- orthorhombic MgSiN2 (Pna21): r2SCAN mean atomic volume 10.6 A^3/atom
- CuRu3O12 (R3c): r2SCAN+U mean atomic volume 18.6 A^3/atom
- KBaAlH6 (Pnma): r2SCAN mean atomic volume 13.8 A^3/atom
- Pb2MgWO6 (Fm-3m): r2SCAN mean atomic volume 12.7 A^3/atom [experiment: Pb2MgWO6 (Pnma): volume = 12.90 Å³/atom (diffraction)]
- FeC6N2H6S2Cl2 (C2/c): r2SCAN+rVV10 mean atomic volume 12.3 A^3/atom [experiment: volume = 12.97 Å³/atom (diffraction)]
- Mn2InGe (I4mm): r2SCAN mean atomic volume 17.8 A^3/atom
- ordered Sr0.5Ca0.5Al2O4 (Imm2): r2SCAN mean atomic volume 12.7 A^3/atom
- PbCu2TeS2 (Cmc21): PBEsol mean atomic volume 22.9 A^3/atom
- EuPtGa (Pnma): r2SCAN mean atomic volume 20.7 A^3/atom
- Ti8C4O3 (C2/m): r2SCAN mean atomic volume 10.5 A^3/atom
- FeTa2S6 (P-31m): r2SCAN mean atomic volume 19.3 A^3/atom
- SrBi2O4 (C2/m): r2SCAN mean atomic volume 19.0 A^3/atom